| Crystal | Space group | Theory | Result | experiment |
|---|---|---|---|---|
| sphalerite (zinc(II) sulfide) | - | HSE06 hybrid DFT | computed smallest direct gap 3.38 eV | band gap 3.6 eV (sphalerite) |
| luzonite Ga0.75Al0.25As | P-43m | HSE06 hybrid DFT | computed smallest direct gap 1.74 eV | Ga0.75Al0.25As (alloy, F-43m): band gap 1.81 eV (film, 300 K, direct, reflectivity) |
| tetragonal silver magnesium aluminum telluride AgMg2AlTe4 | I-42m | HSE06 hybrid DFT | computed smallest direct gap 2.63 eV; computed fundamental gap including spin–orbit effects 2.41 eV | - |
| CaCl2-type CaBr2 | Pnnm | HSE06 hybrid DFT | computed smallest direct gap 5.93 eV | - |
| chalcopyrite AGS | - | DFT (PBEsol) | computed smallest direct gap 0.93 eV | band gap 2.63 eV (chalcopyrite, direct) |
| cubic Gd3O12Sb5 | I-43m | HSE06 hybrid DFT | computed smallest direct gap 4.26 eV | - |
| orthorhombic Bi2O2S (bismuth oxysulphide) | Pnnm | HSE06 hybrid DFT | computed smallest direct gap 2.03 eV; computed fundamental gap including spin–orbit effects 1.26 eV | - |
| t-lanthanum orthovanadate | - | HSE06 hybrid DFT | computed smallest direct gap 4.60 eV; computed fundamental gap including spin–orbit effects 4.58 eV | LaVO4 (monoclinic monazite, P21/c): band gap 3.5 eV (powder) |
| rhombohedral Bi2GeSe4 | R3m | HSE06 hybrid DFT | computed smallest direct gap 0.49 eV; computed fundamental gap including spin–orbit effects 0.00 eV | - |
| orthorhombic ordered Hg0.5Cd0.5Te0.5Se0.5 | I2_12_12_1 | HSE06 hybrid DFT | computed smallest direct gap 0.64 eV; computed fundamental gap including spin–orbit effects 0.42 eV | - |
| Ag3SbTe3 | R-3 | HSE06 hybrid DFT | computed smallest direct gap 1.14 eV | - |
| Ca3Ga2O6 | Pmc21 | HSE06 hybrid DFT | computed smallest direct gap 4.23 eV | - |
| cubic ordered In0.75Al0.25P | P-43m | HSE06 hybrid DFT | computed smallest direct gap 2.02 eV; computed fundamental gap including spin–orbit effects 1.99 eV | In0.75Al0.25P (alloy, P63mc): band gap 2.05 eV (nanostructure, 300 K, cathodoluminescence) |
| NiFe2O4 | P4122 | HSE06 hybrid DFT | computed smallest direct gap 3.52 eV | - |
| Ga3AlN4 | Cm | HSE06 hybrid DFT | computed smallest direct gap 3.71 eV | Ga3AlN4 (alloy, P63mc): band gap 3.95 eV (film, 106 nm, 300 K, spectroscopic ellipsometry) |
| MgBe2Te3 | Cc | HSE06 hybrid DFT | computed smallest direct gap 3.13 eV; computed fundamental gap including spin–orbit effects 2.50 eV | - |